- Co2NiPd3 (P3m1): LDA calculated VBM–CBM gap 0.00 eV
- tetragonal Pb₂TiSiO₆ (P4/mmm): DD-r2SCANH calculated VBM–CBM gap 2.14 eV
- monoclinic Li₂HgSiS₃Se (Cc): HSE06 calculated VBM–CBM gap 2.56 eV
- rhombohedral AgMnSe₂ (R3m): r2SCAN+SOC calculated VBM–CBM gap 0.00 eV
- monoclinic Ga₂Al₄P₃As₃ (Pm), -0.5% biaxial strain parallel to (001): HSE06@PBE calculated VBM–CBM gap 1.91 eV
- triclinic C₄H₅N₃O₅ (P1̄), +1.5% biaxial strain parallel to (001), zero out-of-plane strain: DSH calculated VBM–CBM gap 5.66 eV
- MgSb2O6 (P-421m), on the lattice of MgBi2O6: LDA calculated VBM–CBM gap 0.00 eV [observed: unstrained MgSb2O6 (P42/mnm): optical gap = 4.3 eV (powder, optical)]
- Cu3Pt3NiSn (Amm2): r²SCAN calculated VBM–CBM gap 0.00 eV